Simulation summary

MnTe (manganese telluride) (space group Cmc2_1)
functional: HSEsol
theoretical maximum bandgap in the neighbourhood of the Fermi energy: 2.745 eV
theoretical gap between the highest occupied and lowest unoccupied levels: 2.745 eV
largest on-site spin moment: 4.392 Bohr magnetons
observed: MnTe (NiAs type, P63/mmc): band gap = 1.27 eV, ordered moment = 5 μB (for Mn)

HfSiO4 (hafnium silicate) (space group F-43m), Ge_{Si}, 1-in-4 replacement
functional: PBEsol
theoretical maximum bandgap in the neighbourhood of the Fermi energy: 4.587 eV
theoretical gap between the highest occupied and lowest unoccupied levels: 4.587 eV
observed: undoped HfSiO4 (amorphous): band gap = 6.0 eV

BiTeCl (bismuth tellurochloride) (space group P6_3mc), S_{Cl}, 1-in-8 replacement
functional: PBE0
theoretical maximum bandgap in the neighbourhood of the Fermi energy: 1.340 eV
theoretical gap between the highest occupied and lowest unoccupied levels: 0.710 eV
net μ_spin per cell: 0.999 Bohr magnetons
largest on-site spin moment: 0.260 Bohr magnetons
observed: undoped BiTeCl (polar hexagonal layered, P63mc): band gap = 0.7 eV (optical spectroscopy)

Ga3InSe3S (space group P3m1), (0001) biaxial strain ε_∥ = +2%, ordered-cell indexing
functional: PBE+D3
theoretical maximum bandgap in the neighbourhood of the Fermi energy: 0.321 eV
theoretical gap between the highest occupied and lowest unoccupied levels: 0.321 eV

magnesium zinc oxide (Mg4ZnO5) (space group C2/m)
functional: HSE06@PBE
theoretical maximum bandgap in the neighbourhood of the Fermi energy: 5.410 eV
theoretical gap between the highest occupied and lowest unoccupied levels: 5.410 eV

α-Al2O3 (space group R-3c), N substituting for O, 1 in 24
functional: PBE0@PBE
theoretical maximum bandgap in the neighbourhood of the Fermi energy: 4.335 eV
theoretical gap between the highest occupied and lowest unoccupied levels: 3.605 eV
net μ_spin per cell: 1 Bohr magnetons
largest on-site spin moment: 0.267 Bohr magnetons
observed: undoped Al2O3 (α, R-3c): band gap = 8.8 eV (300 K)

ZrO2 (space group P42/nmc)
functional: PBE
theoretical maximum bandgap in the neighbourhood of the Fermi energy: 4.073 eV
theoretical gap between the highest occupied and lowest unoccupied levels: 4.073 eV
observed: band gap = 5.8 eV (tetragonal)

sodium zinc sulfide (Na2ZnS2) (space group Ibam)
functional: PBEsol+D3
theoretical maximum bandgap in the neighbourhood of the Fermi energy: 2.263 eV
theoretical gap between the highest occupied and lowest unoccupied levels: 2.263 eV

2H-molybdenum disulfide (space group P6_3/mmc), at a (0001) biaxial strain of +0.75%
functional: r2SCAN+rVV10
theoretical maximum bandgap in the neighbourhood of the Fermi energy: 1.013 eV
theoretical gap between the highest occupied and lowest unoccupied levels: 1.013 eV

KLuS2 (potassium lutetium sulfide) (space group R-3m)
functional: PBE0
theoretical maximum bandgap in the neighbourhood of the Fermi energy: 4.080 eV
theoretical gap between the highest occupied and lowest unoccupied levels: 4.080 eV
observed: optical gap = 4.03 eV (at room temperature, by photoluminescence excitation, on Eu-doped single-crystalline platelets)

wurtzite zinc sulfide, Li_{i} (q = 0), supercell size: 36 atoms
functional: r2SCAN
theoretical maximum bandgap in the neighbourhood of the Fermi energy: 2.753 eV
theoretical gap between the highest occupied and lowest unoccupied levels: 0.000 eV
observed: undoped ZnS (2H, P63mc): band gap = 3.91 eV (2 K, gap at Gamma)

rock-salt strontium telluride (space group Fm-3m), Vac_{Te} (q = 0), supercell size: 32 atoms
functional: HSE06@PBE
theoretical maximum bandgap in the neighbourhood of the Fermi energy: 1.792 eV
theoretical gap between the highest occupied and lowest unoccupied levels: 0.727 eV
observed: undoped SrTe (Fm-3m): smallest direct gap = 3.6 eV (optical spectroscopy)

Ga4Te2SeS (space group P3m1)
functional: LDA
theoretical maximum bandgap in the neighbourhood of the Fermi energy: 0.210 eV
theoretical gap between the highest occupied and lowest unoccupied levels: 0.210 eV

YNbO4 (space group P2/c), neutral Nb vacancy, 24-atom cell
functional: PBEsol
remark: doubtful
theoretical maximum bandgap in the neighbourhood of the Fermi energy: 2.296 eV
observed: undoped YNbO4 (C2/c): optical gap = 4.3 eV (luminescence excitation spectrum)

GeSi3 (space group R3m), In substituting for Si (next to 3 Ge and 1 Si), under +1.5% of biaxial strain in the (0001) plane ({111} on the underlying cubic axes), 1 in 21
functional: PBE
remark: doubtful: the k-points may have missed a band edge, or a crossing of bands
theoretical maximum bandgap in the neighbourhood of the Fermi energy: 0.527 eV

Cd5S3Se2 (space group R3m)
functional: PBE+D4
theoretical maximum bandgap in the neighbourhood of the Fermi energy: 0.555 eV
theoretical gap between the highest occupied and lowest unoccupied levels: 0.555 eV

beta-silicon nitride, Ce_{Si}, 1-in-12 replacement
functional: HSE06
theoretical maximum bandgap in the neighbourhood of the Fermi energy: 2.785 eV
theoretical gap between the highest occupied and lowest unoccupied levels: 2.785 eV
observed: undoped Si3N4 (amorphous): band gap = 5.0 eV (approximate value)

orthorhombic barium metaplumbate
functional: LAK
theoretical maximum bandgap in the neighbourhood of the Fermi energy: 0.362 eV
theoretical gap between the highest occupied and lowest unoccupied levels: 0.362 eV

indium gallium aluminum nitride (In2GaAlN4) (space group Cm)
functional: HSE06@PBE
theoretical maximum bandgap in the neighbourhood of the Fermi energy: 1.589 eV
theoretical gap between the highest occupied and lowest unoccupied levels: 1.589 eV

vacancy-ordered double perovskite rubidium hexachlorotellurate (space group Fm-3m), Vac_{Cl} (q = 0), supercell size: 36 atoms
functional: PBE
theoretical maximum bandgap in the neighbourhood of the Fermi energy: 1.032 eV
theoretical gap between the highest occupied and lowest unoccupied levels: 0.583 eV
observed: undoped Rb2TeCl6 (Fm-3m): optical gap = 2.38 eV (300 K, diffuse reflectance)

Si5GeN8 (space group Cc)
functional: PBE0@PBE
theoretical maximum bandgap in the neighbourhood of the Fermi energy: 6.335 eV
theoretical gap between the highest occupied and lowest unoccupied levels: 6.335 eV

LaAs3O9 (space group C222_1), Vac_{O} (q = 0) (site 1 of 5), supercell size: 26 atoms
functional: PBEsol
theoretical maximum bandgap in the neighbourhood of the Fermi energy: 2.179 eV
theoretical gap between the highest occupied and lowest unoccupied levels: 2.179 eV

Ga2TeSe (space group R3m)
functional: PBE+D3(BJ)
theoretical maximum bandgap in the neighbourhood of the Fermi energy: 0.393 eV
theoretical gap between the highest occupied and lowest unoccupied levels: 0.393 eV
observed: GaTe0.5Se0.5 (alloy, monoclinic, C2/m): band gap = 1.8 eV (nanostructure, photoluminescence)

mercury aluminum sulfide (HgAl2S4) (space group I4_1/amd), Bi_{Hg}, 1-in-4 replacement
functional: MS2
remark: doubtful
theoretical maximum bandgap in the neighbourhood of the Fermi energy: 0.813 eV